Computed values

Within HISS+SOC, hexagonal KZnAs (P-6m2) is found to have a calculated largest energy gap near the Fermi level of 1.313 eV and a calculated E_gap (HOMO-LUMO) of 1.313 eV.

A substitutional Si impurity at the W site in cubic WAl12 (Im-3) (on 1 of 4 sublattice sites) was studied in MS0 (remark: doubtful: it includes the strain energy of another functional's geometry), where its substitution energy equals 2.7 eV.

Within DFT (LDA), the neutral vacancy (site 1 of 4) in trigonal Al (P31m) (relative to the pure elements, supercell of 54 atoms) (remark: doubtful: it includes the strain energy of another functional's geometry) is found to have a defect formation enthalpy ΔHf of 0.6 eV.

Within SOGGA, tetragonal SrCa3Pd4 (P4/mmm) (remark: doubtful: it includes the strain energy of another functional's geometry) is found to have a ΔEf of -0.5 eV/atom.

Within DFT (LDA), a (10-10) film of Mg2Ir3Sb (about 8 Å thick (on the ordered crystal's own axes)) is found to have a D(E) averaged from about 0.2 eV below to about 0.2 eV above EF of 0.673 states/eV per atom.

A thin film exposing the (10-10) face of La3IrNi2Zn3 (film thickness ~12 Å, plane indexed on the ordered lattice, Ce replacing the outermost La atoms) was studied in DFT-r2SCAN, where its net spin moment equals 0.1 μB per atom.

A neutral missing Ge atom (site 6 of 11) in trigonal Sn4Ge11Si (P3m1) (cell size N_atoms = 48) was studied in DFT-HSE06, where its D(E) averaged from about 0.4 eV below to about 0.4 eV above EF equals 0.134 states/eV per atom.

Experiment gives undoped SnS2 (2H, P-3m1) a band gap of 2.2 eV (indirect). A substitutional Pb impurity at the Sn site in tetragonal SnS2 (I41/amd) (on 1 of 8 sublattice sites) was studied in DD-r2SCANH, where its calculated largest energy gap near the Fermi level equals 1.470 eV and its calculated E_gap (HOMO-LUMO) equals 1.470 eV.

Within DFT-HSE06, the (100) tetragonal SrGaAlSe4 surface (P4/nbm) (slab thickness = 3.8 Å) is found to have a calculated band-gap energy of 3.4 eV.

Within DFT-PBEsol, the (11-20) surface of CsHgBiF6 (P312) (6.2 Å film) is found to have a surface energy per unit area of 0.2 J m-2.

rhombohedral SrSbO3 (R3) was studied in DFT-PBEsol, where its electron effective mass m* equals 1.12 m0.

Within DFT-PBEsol, the (11-20) rhombohedral Mg2Pb2SnS5 surface (R-3m) (slab thickness = 3.9 Å) is found to have an ionization potential (IP) of 5.2 eV.

Within r2SCAN+D3(BJ)-ATM, a neutral missing C atom (site 6 of 8) in monoclinic Ti3Si5C8 (Pm) (cell size N_atoms = 32) (remark: doubtful: the moment doesn't fit the electron count, so bands are partly filled on this k-mesh) is found to have a M_tot per cell of 1.25 μ_B and a largest single-site spin moment (m_max) of 0.208 μ_B.

Within rev-vdW-DF2, TaMo4S10 (Cm) is found to have a D(E) averaged from about 0.4 eV below to about 0.4 eV above EF of 0.237 states/eV per atom.

Within PBEsol+D3(BJ), the (11-20) surface of MgBeSe2 (P3m1) (11.6 Å film) is found to have a CBM depth below vacuum of 3.0 eV.

Within DD-RSH-CAM, a substitutional P impurity at the S site (site 1 of 2) in monoclinic Cd5S3Se2 (Cm) (on 1 of 9 sublattice sites) is found to have a calculated E_gap (HOMO-LUMO) of 0.000 eV.

Within DFT-r2SCAN, the (100) orthorhombic MgNiO3 surface (Pnma) (slab thickness = 7.7 Å) is found to have a CBM depth below vacuum of 6.3 eV.

Within DFT (LDA), trigonal Ca2TeCl2 (P-3m1) is found to have a ΔEf of -2.3 eV/atom.

Within DFT-r2SCAN, orthorhombic CaPtP (Pmc21) is found to have a ΔEf of -1.3 eV/atom.

Within DFT-r2SCAN, a neutral missing Se atom (next to 2 Te) in orthorhombic BaTeSe (Imm2) (relative to the pure elements, supercell of 36 atoms) is found to have a defect formation enthalpy ΔHf of 1.1 eV.

Ru2Rh9Pt (P4/mmm) was studied in vdW-DF2, where its D(E) averaged from about 0.4 eV below to about 0.4 eV above EF equals 1.267 states/eV per atom.

When ZrHg (P4/mmm) is measured, the volume is 20.65 Å³/atom (diffraction). tetragonal ZrHg (P4/mmm) was studied in MACE-MPA-0 (machine-learned potential), where its volume per atom equals 22 Å3/atom.

Within HISS, the (100) monoclinic Hf2Zr3C5 surface (C2/m) (slab thickness = 4.7 Å) is found to have a D(E) averaged from about 0.2 eV below to about 0.2 eV above EF of 0.715 states/eV per atom.

A neutral native vanadium interstitial in orthorhombic CsVSe3 (C2221) (relative to the pure elements, supercell of 40 atoms) was studied in DFT-PBEsol (remark: doubtful), where its defect formation enthalpy ΔHf equals -0.5 eV.

Within Stillinger-Weber (force field), the (010) surface of Cd5SSe2Te2 (Cm) (8.8 Å film) is found to have a surface energy per unit area of 0.7 J m-2.

Within DFT-HSE06, monoclinic Ba3In2Bi2Sb2 (Cm) is found to have a D(E) averaged from about 0.4 eV below to about 0.4 eV above EF of 0.133 states/eV per atom.

Within DFT-r2SCAN, a neutral H interstitial defect in tetragonal Y2PdGa7 (P4mm) (relative to the pure elements, supercell of 30 atoms) is found to have a defect formation enthalpy ΔHf of 0.8 eV.

Within DFT-r2SCAN, cubic ScTaRuIr (F-43m) is found to have a lattice parameter a of 6.360 Å.

Within BEEF-vdW, a neutral O vacancy (next to 1 Ni and 2 Pt) in a sheet of Pt3NiO8 (36-atom cell) is found to have a CBM depth below vacuum of 6.9 eV.

Ta2Au (P-1) was studied in r2SCAN+SOC, where its D(E) averaged from about 0.4 eV below to about 0.4 eV above EF equals 0.746 states/eV per atom.

Within DFT-PBEsol, CuAl4 (R-3m) is found to have a wavenumber of the lowest-lying optical phonon at the Brillouin zone centre (negative if imaginary) of 92.65 cm-1.

Within DD-RSH-CAM, trigonal TlHgInBr6 (P312) is found to have a calculated band-gap energy of 3.8 eV.